Computed values

rSCAN run on cubic AsB finished: calculated largest E_g near the Fermi energy = 1.396 eV, calculated highest occupied to lowest unoccupied eigenvalue gap = 1.396 eV [measured: band gap 1.8 eV (approximate value)]
SCAN run on Ga₄SSe₃ (space group P3m1, trigonal), V(Se) (q = 0) center (site 1 of 3), cell size N_atoms = 32 finished: calculated largest E_g near the Fermi energy = 0.419 eV, calculated highest occupied to lowest unoccupied eigenvalue gap = 0.419 eV
rev-vdW-DF2 run on MoSe₂Te₂W (space group P3m1, trigonal), Ta(W) center, biaxial ε_∥ = +2.25% on (0001), doping level 1/4 finished: calculated largest E_g near the Fermi energy = 0.413 eV, calculated highest occupied to lowest unoccupied eigenvalue gap = 0.000 eV
PBE run on magnesium nickel oxide MgNiO₂ (space group R3̄m, rhombohedral), V(Mg) (q = 0) center, cell size N_atoms = 28 finished: calculated largest E_g near the Fermi energy = 0.641 eV, calculated highest occupied to lowest unoccupied eigenvalue gap = 0.000 eV
HSE06 run on barium titanium oxide BaTiO₃ (space group Pm, monoclinic), V(Ba) (q = 0) center, cell size N_atoms = 30 finished: calculated largest E_g near the Fermi energy = 2.314 eV, calculated highest occupied to lowest unoccupied eigenvalue gap = 0.344 eV, net spin magnetisation per cell = 2 μB, maximum local spin moment = 0.413 μB [measured: undoped BaTiO3 (tetragonal, P4mm): band gap 3.3 eV]
r2SCAN run on calcium telluride CaTe₂ (space group Pa3̄, cubic), P(Te) center, 1 out of 16 finished: calculated largest E_g near the Fermi energy = 1.435 eV, calculated highest occupied to lowest unoccupied eigenvalue gap = 0.000 eV
PBE run on magnesium zinc oxide MgZnO₂ (space group R3̄m, rhombohedral), V(O) (q = 0) center, cell size N_atoms = 28 finished: calculated largest E_g near the Fermi energy = 2.350 eV, calculated highest occupied to lowest unoccupied eigenvalue gap = 2.350 eV [measured: MgZnO2 (alloy, P63mc): band gap 4.5 eV (film)]
PBEsol run on MoS₃SeW (space group Cm, monoclinic) finished: calculated largest E_g near the Fermi energy = 0.837 eV, calculated highest occupied to lowest unoccupied eigenvalue gap = 0.837 eV
HSE06@PBE run on GaAlN2 (space group P3m1) finished: calculated largest E_g near the Fermi energy = 4.225 eV, calculated highest occupied to lowest unoccupied eigenvalue gap = 4.225 eV
PBEsol run on CdZn5S6 (space group P3m1), neutral Zn vacancy (site 3 of 5), 48-atom cell finished: calculated largest E_g near the Fermi energy = 1.552 eV, calculated highest occupied to lowest unoccupied eigenvalue gap = 0.000 eV
PBEsol run on scandium indium nitride ScIn₃N₄ (space group Pm3̄m, cubic) finished: calculated largest E_g near the Fermi energy = 0.219 eV, calculated highest occupied to lowest unoccupied eigenvalue gap = 0.219 eV
PBEsol+D3(BJ) run on MgZn5S6 (space group P3m1) finished: calculated largest E_g near the Fermi energy = 2.213 eV, calculated highest occupied to lowest unoccupied eigenvalue gap = 2.213 eV